Simulation summary

[HSE06@PBE] Mg2PBr(11-20) surface [R3m, no. 160], 4.2 Å thin film: computed band gap = 2.55 eV
[SCAN] InTe [P-6m2], sheet, 2 layers (remark: doubtful): CBM effective mass = 0.13 m_0
[DFT (PBEsol)] NiPtGe2(1 0 0) surface [Pmn21, no. 31], 7.2 Å thin film: average DOS within approximately ±0.2 eV of the Fermi level = 0.476 states/eV per atom
[r2SCAN meta-GGA] α-PbO2-type TiO2, palladium replacing titanium, site fraction 1/8: computed maximum gap around the Fermi energy = 1.514 eV, computed energy of the lowest unoccupied state relative to the highest occupied state = 1.514 eV [experiment: TiO2 (Pbcn): band gap 3.18 eV (powder, nanostructure, valence-loss EELS and UV-VIS diffuse reflectance)]
[r2SCAN meta-GGA] Pd5PtGe3 [Amm2]: ρ_calc = 11.48 g/cm³, average distance from each atom to its closest neighbor = 2.519 Å, a = 3.583 Å, lattice constant b = 11.49 Å, unit-cell parameter c = 6.640 Å, avg. distance from Pt to its 10 NNs = 2.762 Å
[WC] AlScYN3 [P3m1, no. 156], neutral aluminum-on-scandium antisite defect, 24-site supercell: computed maximum gap around the Fermi energy = 0.380 eV, computed energy of the lowest unoccupied state relative to the highest occupied state = 0.380 eV
[DFT (PBEsol)] Si3GeSn2 [P3m1, no. 156], neutral tin-on-germanium antisite defect, 24-atom supercell, referenced to the pure elements: formation enthalpy = 0.50 eV
[DFT (PBEsol)] SnSi3O8 [P2/m], N substituting for O (site 4 of 4), 12.5% N: total spin moment m_s of the cell = 1 μB, highest spin moment of any atom = 0.303 μB